Computed values

optB86b-vdW gives SrCu2O3 [Pmmn] (-1.5% uniaxial strain along [001], other dimensions held) a density of states within about 0.4 eV of the Fermi level of 0.302 states/eV per atom. r2SCAN+rVV10 predicts that ordered ZrS$_{1.5}$Te$_{0.5}$ [P3m1] (+1% isotropic strain within the (0001) plane) has a lattice constant a of 3.782 Å, a lattice constant c of 12.19 Å, a density of 4.466 g/cm³, a mean distance to the nearest neighbour of 2.629 Å, a shortest distance from S to its first shell of neighbours of 2.546 Å and a longest distance from S to its first shell of neighbours of 2.593 Å. r2SCAN gives TiCoAl$_{5}$ [P4/mmm] a resistivity from phonons at 300 K (in the basal plane) of 10.04 μΩ cm, a resistivity from phonons at 300 K (along c) of 13.89 μΩ cm, an electron-phonon coupling constant λ of 0.205 and an electrons' mean free path at 300 K of 14.11 nm. TM predicts that YAgAs [P6$_{3}$/mmc] (using the YPdAs cell parameters) has a theoretical band gap of 0.00 eV. HSE06 predicts that YCuIn [P-62m] has a theoretical band gap of 0.00 eV. PBEsol gives In2O3 [C2/m] a lowest optical phonon at the zone centre (negative if imaginary) of 43.84 cm⁻¹. PBEsol predicts that ordered CsBa$_{0.5}$Sr$_{0.5}$Cl$_{3}$ [P4/m] has a bulk modulus of 20 GPa. PBEsol gives Co$_{2}$ZnSn [Fm-3m] (+1.6% isotropic strain within the (110) plane) a lowest optical phonon at the zone centre (negative if imaginary) of 164.0 cm⁻¹. HLE17 predicts that ZrO$_{2}$ [C2/m] (using the TiO$_{2}$ cell parameters) has a theoretical smallest direct gap of 4.285 eV. In experiments on unstrained ZrO2 (monoclinic, P21/c), the smallest direct gap is 5.3 eV (electron energy loss spectroscopy). optB88-vdW predicts that KZn2BO3Cl2 [R32, #155] (+1.5% biaxial strain in the (0001) plane) has a theoretical band gap of 3.73 eV. In experiments on unstrained KZn2BO3Cl2 (R32), the optical gap is 6.42 eV (UV absorption edge). rev-vdW-DF2 gives ordered Mg$_{0.5}$Cd$_{0.25}$Zn$_{0.25}$O [I-42m] (+2.4% (001) biaxial strain, out-of-plane dimension fixed) an energy relative to the unstrained cell of 10.72 meV/atom and a mean in-plane stress, positive in tension of 5.454 GPa. HSE06 predicts that V3Ir5 [Amm2] has a density of states within about 0.2 eV of the Fermi level of 0.520 states/eV per atom. PBEsol+DMFT gives MnAlIn [Imma] (remark: not the ground state) a largest lasting moment of a d shell in the paramagnet of 2.290 μB and a largest instantaneous moment of a d shell of 2.838 μB. QSGW predicts that BaYSe$_{2}$F [P4/mmm] (-3% isotropic strain within the (001) plane) has a theoretical smallest direct gap of 3.547 eV. PET-MAD-S 1.6 (machine-learned potential) predicts that WNb$_{6}$Pd [I4/mmm] has a volume of 17.4 Å³ per atom. SevenNet-0 (machine-learned potential) gives Cs$_{2}$PbCl$_{2}$Br$_{2}$ [I4/mmm] an elastic constant C44 of 0.80 GPa, a Poisson's ratio (Hill average) of 0.387, a longitudinal speed of sound in a polycrystal of 2.167 km/s, a transverse speed of sound in a polycrystal of 0.929 km/s and an elastic Debye temperature of 89.31 K.